* TiRhAl₂ in P3m1, No. 156, with the lattice vectors of TiAgAl₂: DFT (r2SCAN) calculated E_gap 0.00 eV
* zinc thioaluminate in Fd3̄m, No. 227: DFT-LDA calculated E_gap 2.28 eV [experiment: band gap 3.42 eV (spinel)]
* magnesium germanium nitride in R3̄m, No. 166, (0001)-plane biaxial strain: -1.5%: HSE06@PBE calculated E_gap 3.76 eV [experiment: MgGeN2 (Pna21): band gap 4.28 eV (film, optical transmittance)]
* rhombohedral germanium telluride, -3% (0001) biaxial strain, out-of-plane dimension fixed: hybrid DFT (HSE06) (remark: doubtful: so small a gap may close between the k-points) calculated E_gap 0.09 eV [experiment: unstrained GeTe (R3m): optical gap 0.8 eV (crystalline, approximate absorption edge, probably Burstein-shifted above the true gap)]
* GeSi3 in P-4m2, +1.5% shear strain between [110] and [001]: GW (G0W0 from PBE) calculated E_gap 0.79 eV
* BaFBr in P4/nmm, No. 129, with the lattice vectors of BaFCl: HSE06@PBE calculated E_gap 5.82 eV [experiment: unstrained BaFBr (P4/nmm): band gap 8.3 eV (excitation spectrum threshold)]
* zinc-blende BeS in F-43m, +1% uniaxial strain along [110]: DFT-LDA calculated E_gap 2.76 eV [experiment: unstrained BeS (F-43m): band gap 5.5 eV]
* sphalerite zinc selenide, P = 1 GPa: GW (G0W0 from PBE) calculated E_gap 2.46 eV [experiment: ZnSe (zincblende, F-43m) at ambient pressure: band gap 2.82 eV (direct)]
* antifluorite sodium telluride: GW (G0W0 from PBEsol) calculated E_gap 3.48 eV
* Ga₂ScN₃ in I4̄m2, No. 119, with the lattice vectors of Ga₂AlN₃: DFT-LDA calculated E_gap 2.45 eV
* magnesium oxide in Fm3̄m, No. 225, (111)-plane biaxial strain: -3.6%: DFT (PBEsol) calculated E_gap 5.05 eV [experiment: unstrained MgO (magnesia, Fm-3m): band gap 7.8 eV]
* hcp magnesium in P6₃/mmc, No. 194, P = 6 GPa: DFT (r2SCAN) calculated E_gap 0.00 eV [experiment: Mg (P63/mmc) at ambient pressure: band gap 0 eV (a metal, no gap)]
* MgBe₂N₂ in P3̄m1, No. 164, P = 3 GPa: DFT (PBEsol) calculated E_gap 4.04 eV
* KLaS2 in R-3m, at 4.5 GPa: TPSS calculated E_gap 2.57 eV [experiment: KLaS2 (R-3m): optical gap 3.82 eV (at room temperature, from the photoluminescence excitation spectrum, on a lightly Eu-doped single crystal)]
* AlBAs₂ in P4̄m2, No. 115, (001)-plane biaxial strain: +1%: DFT (PBEsol) calculated E_gap 0.57 eV
* YGaN₂ in P4̄m2, No. 115, P = 5 GPa: GW (G0W0 from LDA) calculated E_gap 1.40 eV
* BAlN₂ in P4̄m2, No. 115: GW (G0W0 from PBE) calculated E_gap 4.52 eV
* SrCuP in P6₃/mmc, No. 194, with the lattice vectors of CaCuP: PW91 calculated E_gap 0.00 eV
* lead dihydride in P4₂/mnm, No. 136: HSEsol calculated E_gap 0.00 eV
* CaPd2 in Fd-3m, on the lattice of CaAl2: vdW-DF-C09 calculated E_gap 0.00 eV
* zincite (zinc oxide), (0001)-plane biaxial strain: +0.75%: DFT (PBEsol) calculated E_gap 0.73 eV [experiment: unstrained ZnO (P63mc): band gap 3.37 eV (powder, 10 K, photoluminescence)]
* TaNbN₂ in P6̄m2, No. 187, superlattice, 1/1 stacking: DFT (PBEsol) calculated E_gap 0.00 eV
* Al2AsSb in P-4m2, +0.75% biaxial strain in the (001) plane: GW (G0W0 from PBE) calculated E_gap 1.30 eV
* RuCuAl2 in P4/mmm: DFT-LDA calculated E_gap 0.00 eV